Task: estimate the PBE0@PBE result for Na2SeO4 (Fddd).
Answer: theoretical minimum direct band gap 6.084 eV

Q: What does DFT-r2SCAN give for CaO6PbTiZr (Pmm2, No. 25)?
A: The theoretical minimum direct band gap is 3.514 eV.

Q: What does HSEsol give for Lu4O12Ti3 (R-3, No. 148)?
A: The theoretical minimum direct band gap is 4.149 eV.

Task: estimate the PBE0 result for Hf3O8Si (Cmmm, No. 65).
Answer: theoretical minimum direct band gap 5.204 eV

Task: estimate the DFT-HSE06 result for ordered Sc0.5Ga0.5N (P3m1, No. 156).
Answer: theoretical minimum direct band gap 3.250 eV

Task: estimate the HSE06@PBE result for Ge8Se3Te5 (Cm).
Answer: theoretical minimum direct band gap 0.707 eV

Task: estimate the PW91 result for Ge3N4 (I-43d, No. 220) ((110) in-plane biaxial strain of -2.25%).
Answer: theoretical minimum direct band gap 1.874 eV

Q: What does optB86b-vdW give for Zn2ScAl3O8 (R-3m) (+1.6% biaxial strain in the (0001) plane)?
A: The theoretical minimum direct band gap is 3.583 eV.

Q: What does rev-vdW-DF2 give for SeSnTeZn (P-6m2, No. 187) (remark: doubtful: the gap is so narrow that the bands may be crossed or inverted)?
A: The theoretical minimum direct band gap is 0.275 eV.

Task: estimate the HSE06@PBE result for Mg3Pb3S5Se (P3m1).
Answer: theoretical minimum direct band gap 1.562 eV

Task: estimate the DFT-PBEsol result for cubic perovskite O3PbTi (input space group Pmmm, No. 47).
Answer: theoretical minimum direct band gap 1.561 eV

Task: estimate the DFT-PBEsol result for 3C-CSi (F-43m, No. 216).
Answer: theoretical minimum direct band gap 4.443 eV
Measurements on CSi (F-43m) find a smallest direct gap of 6.0 eV (cubic, 300 K).

Task: estimate the GW (G₀W₀@PBE) result for ordered Mo0.5W0.5O3 (P4mm, No. 99) (-3.6% axial strain in the [110] direction) (remark: doubtful: the cells may differ in a second way, such as a distortion that only some of them made, so their differences needn't come from the stated change).
Answer: theoretical minimum direct band gap 1.169 eV

Task: estimate the HSE06@PBE result for beta-GaHO2.
Answer: theoretical minimum direct band gap 5.035 eV
When GaHO2 (α, Pnma) is measured, the optical gap is 5.27 eV (direct allowed transition, sol-gel dip-coated film on quartz, UV-VIS absorption).

Task: estimate the PBE+D3(BJ) result for Hg2S3SeZn2 (Pmm2, No. 25) (-0.8% axial strain in the [100] direction).
Answer: theoretical minimum direct band gap 0.293 eV

Task: estimate the PBE0@PBE result for Cl4PbSn (R-3m, No. 166) ((11-20) in-plane biaxial strain of -3.6%).
Answer: theoretical minimum direct band gap 4.720 eV

Task: estimate the HSE06@PBE result for CaFNSr (R3m, No. 160) ((0001) in-plane biaxial strain of -0.5%).
Answer: theoretical minimum direct band gap 2.986 eV

Q: What does rev-vdW-DF2 give for S2SeSn4Te (Pm, No. 6)?
A: The theoretical minimum direct band gap is 0.776 eV.

Task: estimate the WC result for BeCd2HgSe4 (Pmm2).
Answer: theoretical minimum direct band gap 0.404 eV

Q: What does DFT-r2SCAN give for ordered Ga0.75Al0.25N (Cmmm, No. 65)?
A: The theoretical minimum direct band gap is 1.508 eV.
As measured, Ga0.75Al0.25N (alloy, P63mc) has a band gap of 3.95 eV (film, 106 nm, 300 K, spectroscopic ellipsometry).

Task: estimate the HSE06@PBE result for AgLuP2Zn (P3m1, No. 156).
Answer: theoretical minimum direct band gap 1.573 eV

Task: estimate the DFT (LDA) result for MgSSe3Zn3 (Pm, No. 6).
Answer: theoretical minimum direct band gap 1.548 eV

Q: What does PBE0@PBE give for ordered W0.5Mo0.5S2 (P-3m1, No. 164) ((0001) in-plane biaxial strain of -1%)?
A: The theoretical minimum direct band gap is 3.049 eV.
In experiments on unstrained W0.5Mo0.5S2 (alloy, 2H, P63/mmc), the smallest direct gap is 1.94 eV (80 K, reflectance spectroscopy).

Q: What does DFT-PBE give for spinel Hf3N4?
A: The theoretical minimum direct band gap is 1.017 eV.
As measured, Hf3N4 (cubic Th3P4 type, I-43d) has a band gap of 1.8 eV (nearly direct; spectroscopy combined with theory, soft X-ray spectroscopy).